Computed values

Ca3Pd2 [Immm], in the unit cell of Ca3Ag2; PBEsol; bulk resistivity at room temperature 24.7 micro-ohm cm
osbornite (titanium mononitride); BEEF-vdW; cell volume per atom 9.6 A^3/atom [experiment: volume 9.51 Å³/atom (diffraction)]
SrRhFeB2 [I-4m2]; SevenNet-l3i5 (machine-learned potential) (remark: without LO-TO splitting); ω_max(Γ) 526 cm⁻¹
AuSb [Cmcm]; vdW-DF (remark: doubtful: it relaxed to a cell whose proportions differ from the given one's by over 8%); wavenumber of the lowest-lying optical phonon at the Brillouin zone centre (negative if imaginary) 51.68 cm⁻¹